DFT results

Compound, Symmetry, System, measured, Theory, Remark, Result
V3Mo2Rh, #123, "(110) surface plane, 4.3 Å thick film", -, SG4, -, work function φ 4.5 eV
BaSrNiMoO6, #216, -, -, PBEsol+U, -, highest spin moment of any atom 1.783 μB
La5Zn3, #123, "neutral Zn self-interstitial, zinc-rich, 32 atoms/cell", -, r2SCAN, -, energy of formation 0.5 eV
DyFe4Si2, #136, -, -, PBEsol, -, calculated band gap 0.0 eV
Cd3ZnS2Se2, #35, "P atom occupying a Se lattice site, 1 of 8 replaced", -, PET-OMat-S (machine-learned potential), -, substitution energy 1.6 eV
SnGe11, R3, "N substituting for Ge (site 2 of 7), 1 in 44", -, r2SCAN, -, substitution energy 2.7 eV
SrAg4Ge2, #65, -, -, PBEsol, without LO-TO splitting, top zone-centre optical mode 213 cm⁻¹
Cd2SnGeP4, #82, "(100) surface plane, 11.6 Å thick film", -, HSE06, -, calculated smallest direct gap 1.523 eV
Pb4Cd2Te3Se3, #5, -, -, r2SCAN, -, average volume per atom 30 Å3/atom
La2YIn3Te6, #12, -, -, PBEsol, -, K_0 32 GPa
LaSbP2, #8, "(010) surface plane, 11.9 Å thick film", -, HSE06, "doubtful: the cells may differ in a second way, such as a distortion that only some of them made, so their differences needn't come from the stated change", calculated band gap 0.4 eV
HfNb2Mo3, #123, "Mn atom occupying a Nb lattice site, 1 of 8 replaced", -, r2SCAN-L, -, substitution energy 0.7 eV
GaTaO4, #109, -, "GaTaO4 (P2/c): band gap 4.61 eV (powder, diffuse reflectance)", HSE06, -, calculated maximum bandgap in the neighbourhood of the Fermi energy 4.071 eV; calculated highest occupied to lowest unoccupied eigenvalue gap 4.071 eV
ordered Ge0.4Si0.6, #15, -, -, LAK, doubtful: it includes the strain energy of another functional's geometry, enthalpy of formation 0.0 eV/atom
Ba3As, #166, "(11-20) surface plane, 9.2 Å thick film", -, PBEsol, -, surface energy γ 0.4 J m-2
RbCdInCl6, #149, "(11-20) surface plane, 10.0 Å thick film", -, r2SCAN, -, average distance from each atom to its closest neighbor 2.553 angstrom; slab thickness between the outermost nuclei 9.566 angstrom; shortest interatomic distance 2.360 angstrom